First-principles data

LaPO4 in P21/c by PBE => cell volume per atom 13.2 A^3/atom; vs lab value: volume = 12.79 Å³/atom (diffraction)
orthorhombic MgTe2O5 in Pbcn by PBE0 => E_form -1.48 eV/atom
orthorhombic Th2Se5 in Pbcn by r²SCAN+rVV10 => E_coh 5.54 eV/atom
cubic IrAs3 in Im-3 by PBE+D3 => bulk modulus 141 GPa; vs lab value: bulk modulus = 150 GPa (skutterudite)
α-Sb2O3 by LAK => unit-cell parameter a 11.491 angstrom; vs lab value: a = 11.152 Å (senarmontite, cubic, 299 K)
kyawthuite (BiSbO4) by PBE0 => E_form -1.36 eV/atom
B11 AgZr in P4/nmm by revPBE+D3 => E_form -0.14 eV/atom
tetragonal Sc2Cu2Sr3O5S2 in I4/mmm by r²SCAN0 => theoretical direct band gap 4.17 eV; vs lab value: optical gap = 3.1 eV (at an unstated temperature)
orthorhombic BiO4I in Pca21 by r2SCAN => cell volume per atom 15.0 A^3/atom; vs lab value: volume = 14.96 Å³/atom (296 K, diffraction)
tetragonal Ta2MgO6 in P42/mnm by PBE0 => theoretical band gap 5.22 eV; vs lab value: optical gap = 4.28 eV (at an unstated temperature, from the absorption edge in transmission, on a single crystal)
monoclinic GdK3F6 in P21/c by LDA (remark: the highest polar mode's) => ωTO(Γ) 395 cm-1
alpha-Sn in Fd-3m by vdW-DF3-opt2 => orientation-averaged shear modulus G 20.3 GPa, Young's modulus (isotropic average) 51.7 GPa, orientation-averaged Poisson's ratio 0.274, elastic constant C11 57.0 GPa, elastic constant C12 28.7 GPa, elastic constant C13 28.7 GPa; vs lab value: C11 = 69 GPa (gray tin, 300 K), C12 = 29.3 GPa (inelastic neutron scattering); Sn (I41/amd): Poisson's ratio = 0.36; Sn (tetragonal (white tin), I41/amd): Young's modulus = 53 GPa; Sn (β, I41/amd): shear modulus = 18.4 GPa (293 K)
RuSe2 in Pa-3 by PBE => E_form -0.41 eV/atom; vs lab value: formation enthalpy = -160 kJ/mol (at 298 K, from decomposition pressures)
zircon-type LuVO4 in I41/amd by optB86b-vdW (remark: without LO-TO splitting) => highest phonon wavenumber at q = 0 (without LO–TO splitting) 900 cm-1; vs lab value: highest zone-centre phonon = 901 cm⁻¹ (Raman)
green phase CuHo2BaO5 by r²SCANh => E_form -3.06 eV/atom
tetragonal Fe3P in I-4 by PBE+D3 => orientation-averaged shear modulus G 87.4 GPa, Young's modulus (isotropic average) 230 GPa, orientation-averaged Poisson's ratio 0.316, elastic constant C11 287 GPa, elastic constant C12 180 GPa, elastic constant C13 148 GPa
eulytite (Bi4Si3O12) by r²SCAN+rVV10 => elastic constant C33 157 GPa, elastic constant C44 54.9 GPa, elastic constant C66 54.9 GPa
marcasite-type OsP2 in Pnnm, on the r2SCAN structure by G₀W₀@r²SCAN => theoretical direct band gap 1.23 eV
cubic GaMnFe2 in Fm-3m by HSE06 => cell volume per atom 14.0 A^3/atom
Tl2SeO4 in Pnma by PBE0 (remark: it relaxed far from the starting structure) => unit-cell parameter a 8.209 angstrom, b-axis lattice constant 5.921 angstrom, c 11.633 angstrom; vs lab value: a = 7.927, b = 6.086, c = 10.934 Å (291 K, diffraction, on the paper's own axes)
Li2SiO3 in Cmc21 by BEEF-vdW => unit-cell parameter a 9.444 angstrom, b-axis lattice constant 5.429 angstrom, c 4.738 angstrom; vs lab value: a = 9.36, b = 5.395, c = 4.675 Å (diffraction, on the paper's own axes)
orthorhombic In4Se3 in Pnnm by r²SCAN+D4 => cell volume per atom 28.6 A^3/atom
orthorhombic Fe2MgO4 in Imma by PBE+U => E_form -2.06 eV/atom; vs lab value: Fe2MgO4 (α, cubic, Fd-3m): formation enthalpy = -1428 kJ/mol
trigonal MgBr2 in P-3m1 by B3LYP (remark: it relaxed far from the starting structure) => theoretical band gap 6.21 eV; vs lab value: band gap = 8.2 eV
α-Fe by rVV10 => unit-cell parameter a 2.840 angstrom; vs lab value: a = 2.866 Å (bcc, powder XRD)
cubic Rh2Sm in Fd-3m by LDA => E_form -0.69 eV/atom; vs lab value: formation enthalpy = -196.5 kJ/mol (direct synthesis calorimetry at 1273 K)
La3Ni in Pnma by MS2 => cell volume per atom 29.1 A^3/atom
trigonal Zn2CaP2 in P-3m1 by B3LYP => cell volume per atom 20.0 A^3/atom; vs lab value: volume = 19.31 Å³/atom (diffraction)
Cs2AgInCl6 double perovskite in Fm-3m by PBE => cell volume per atom 30.2 A^3/atom; vs lab value: volume = 28.68 Å³/atom (213 K, diffraction)
MoPt2-type Pt2V by PBE+D3 => net magnetization 0.00 μ_B/atom
AlAs by HSE06+D3 (remark: of the electrons alone, at long wavelengths) => refractive index (RI) 2.84, birefringence 0.000; vs lab value: refractive index = 2.97 (300 K)
alpha-Na3SbS4 by optB86b-vdW => E_form -0.83 eV/atom